Calculated properties

PET-OMat-S (machine-learned potential) gives monoclinic ordered Cd0.5Hg0.5S in Cm a formation energy of -0.4 eV per atom.

GGA-PBE predicts that Sn2ZrS6 in P-3m1 (remark: doubtful: it includes the strain energy of another functional's geometry) has a formation energy of -0.8 eV per atom.

SevenNet-0 (machine-learned potential) gives hexagonal PtFe in P-6m2 a formation energy of -0.1 eV per atom. In the lab, PtFe (P4/mmm) shows a formation enthalpy of -46 kJ/mol (high-temperature direct synthesis calorimetry).

LDA predicts that trigonal Hf2TiS3Se3 in P3m1 has a formation energy of -1.4 eV per atom.